Simulation summary

formula & space group & system & method & remark & result & experiment \\
\hline
La$_2$Pd$_4$As$_3$Te & P$\bar{4}$m2, No. 115 & arsenic-site bismuth (4-fold site), 16.7% Bi & DFT-PBEsol & - & electronic density of states near the Fermi level (within about 0.4 eV) 0.447 states/eV per atom & - \\
CdZn$_2$S$_3$ & Cm, No. 8 & neutral cadmium monovacancy (site 1 of 2), 36-atom cell & DFT-HSE06 & doubtful: the run may have ended in a false, metastable or unconverged electronic or spin state & theoretical width of the largest electronic gap close to E$_F$ 2.736 eV; theoretical energy gap between occupied and unoccupied states 0.000 eV & - \\
CuC$_2$NH$_2$Br & P$\bar{1}$, No. 2 & nanosheet, 1 layer & HSE06+D3 & - & electron affinity (EA) 3.35 eV & - \\
ZrTa$_2$N & P4/nmm, No. 129 & - & DFT-PBEsol & - & average volume per atom 15.1 Å³/atom & - \\
TaCo$_2$In & Fm$\bar{3}$m, No. 225 & (110) surface, 6.4 Å film & DFT-PBEsol & - & electronic density of states near the Fermi level (within about 0.2 eV) 0.790 states/eV per atom; highest spin magnetic moment among all atomic sites 0.001 Bohr magnetons; spin polarization P close to the Fermi level -6.68 % & - \\
Sr$_2$Sn$_2$SeS$_3$ & Cm, No. 8 & - & DFT-HSE06 & - & crystal density 4.429 g cm⁻³; nearest-neighbor distance averaged over all atoms 2.743 angstrom; cell parameter a 13.50 angstrom; b-axis lattice constant 5.994 angstrom; cell parameter along the c axis 6.032 angstrom; cell angle beta (conventional cell) 115.5 degrees & - \\
CrGaS$_3$ & Cmc2$_1$, No. 36 & - & PBE0-1/3 & - & magnetic moment per atom 0.60 μB/atom & - \\
Ba$_2$CaPd$_3$O$_6$ & Fmmm, No. 69 & - & WC & - & theoretical width of the largest electronic gap close to E$_F$ 1.378 eV; theoretical energy gap between occupied and unoccupied states 1.378 eV & - \\
CaMgLa$_2$ & P4/mmm, No. 123 & calcium-site tantalum, 1 in 8 & DFT-r2SCAN & - & cell parameter a 4.074 angstrom; cell parameter along the c axis 8.318 angstrom; doped-site bond distance d$_{avg}$, averaged over the 14 nearest neighbours 3.743 angstrom; relative variation of the volume per atom -3.912 % & - \\
magnesium cyanamide & I$\bar{4}$2d, No. 122 & - & HSE06+BSE & - & binding energy E$_b$ of the lowest-energy direct exciton 1.410 eV; lowest bright exciton energy 4.478 eV; refractive index at 589 nm including excitonic effects 1.776 & - \\
Ba$_2$MgAsSb & Cmc2$_1$, No. 36 & - & DFT-PBEsol & - & S-wave velocity of the polycrystalline material 1.927 km s⁻¹; θ$_D$^el 197.0 K & - \\
Na3Mn2SbO6 & C2/m & - & PBEsol+DMFT & - & largest long-lived d-shell local moment in the paramagnetic state 4.855 Bohr magnetons; maximum short-time (τ = 0) d-shell moment 4.869 Bohr magnetons & - \\
tantalum ditelluride & R3m, No. 160 & - & HSE06+D3(BJ) & - & theoretical bandgap 0.00 eV & TaTe2 (C2/m): band gap = 0 eV (metallic, no gap) \\
Sc$_4$CoPd$_2$Zn & R$\bar{3}$m, No. 166 & neutral palladium monovacancy, 32-atom cell & DFT (LDA) & - & electronic density of states near the Fermi level (within about 0.4 eV) 0.717 states/eV per atom & - \\
Pt4Pd4Bi & I4/mmm & (100) surface, 12.7 Å film & r2SCAN+SOC & doubtful: it includes the strain energy of another functional's geometry & surface formation energy 1.69 J m⁻² & - \\
CaSn$_2$Se$_3$ & C2/m, No. 12 & (010) surface, 19.0 Å film & DFT-HSE06 & - & theoretical smallest valence-to-conduction band gap at the same k-point 0.745 eV & - \\
CdZn$_3$S$_2$Se$_2$ & Amm2, No. 38 & sulfur-site arsenic (next to 2 Cd and 2 Zn), 12.5% As & DFT-r2SCAN & - & cell parameter a 3.966 angstrom; b-axis lattice constant 8.016 angstrom; cell parameter along the c axis 11.43 angstrom; doped-site bond distance d$_{avg}$, averaged over the 4 nearest neighbours 2.477 angstrom; relative variation of the volume per atom 0.699 % & - \\
TiTaO$_4$ & P2/c, No. 13 & (010) surface, 5.6 Å film & PBEsol+SOC & doubtful: it includes the strain energy of another functional's geometry & surface formation energy 1.01 J m⁻² & - \\
Nb$_3$WMo$_4$ & P4/mmm, No. 123 & - & PET-OMat-S (machine-learned potential) & - & C44 58.80 GPa; Hill-averaged Poisson ratio 0.347 & - \\
FeCo$_4$Ni$_7$ & P$\bar{1}$, No. 2 & (001) surface, 18.0 Å film & SevenNet-0 (machine-learned potential) & - & surface formation energy 1.66 J m⁻² & - \\
Ta4Nb3C7 & R-3m & Ti substituting for Ta (site 1 of 2), 8.33% Ti & DFT-HSE06 & - & electronic density of states near the Fermi level (within about 0.4 eV) 0.269 states/eV per atom & - \\
BeZnSn2As4 & I-42m & - & DFT-PBEsol & - & C44 47.96 GPa; Hill-averaged Poisson ratio 0.262; polycrystalline P-wave velocity 4.583 km s⁻¹; S-wave velocity of the polycrystalline material 2.602 km s⁻¹; θ$_D$^el 300.8 K & - \\
MgIn$_2$HfO$_6$ & R3, No. 146 & - & DFT-HSE06 & - & theoretical width of the largest electronic gap close to E$_F$ 4.184 eV; theoretical energy gap between occupied and unoccupied states 4.184 eV & - \\
AcAlS$_3$ & C2/m, No. 12 & sulfur-site tellurium (next to 2 Al), 1 in 18 & r2SCAN+rVV10 & - & substitution energy E$_{sub}$ 2.23 eV & - \\
GaAl$_3$P$_3$As & Amm2, No. 38 & neutral gallium on the arsenic site, 32-atom cell, from the pure elements & PET-OMat-S (machine-learned potential) & - & formation enthalpy 2.58 eV & - \\
Fe$_2$Co & I4/mmm, No. 139 & - & r2SCAN+rVV10 & - & electronic density of states near the Fermi level (within about 0.2 eV) 0.337 states/eV per atom; average electron speed at the Fermi level 6.161 10⁵ m/s; spin polarization P close to the Fermi level -23.17 %; highest spin magnetic moment among all atomic sites 2.942 Bohr magnetons & - \\
Cs$_2$NaCrF$_6$ & Fm$\bar{3}$m, No. 225 & (110) surface, 9.2 Å film & DFT-HSE06 & - & surface formation energy 0.36 J m⁻² & - \\
BaSrZn$_2$SiSn & P3m1, No. 156 & (11$\bar{2}$0) surface, 6.7 Å film & vdW-DF2 & - & electronic density of states near the Fermi level (within about 0.2 eV) 0.439 states/eV per atom & - \\
La$_6$AuAg$_2$ & P$\bar{3}$m1, No. 164 & - & DFT (LDA) & doubtful: it includes the strain energy of another functional's geometry & ΔH$_f$ -0.21 eV atom⁻¹ & - \\
Nb2Mo4IrRh & Pm & - & DFT-PBEsol & - & average volume per atom 15.5 Å³/atom & - \\
Li$_4$CuBr$_5$ & R3m, No. 160 & - & HSE03 & - & theoretical width of the largest electronic gap close to E$_F$ 3.101 eV; theoretical energy gap between occupied and unoccupied states 3.101 eV & - \\
Fr$_2$NaAsBr$_6$ & Fm$\bar{3}$m, No. 225 & (110) surface, 7.8 Å film & DFT-HSE06 & - & theoretical smallest valence-to-conduction band gap at the same k-point 3.955 eV & - \\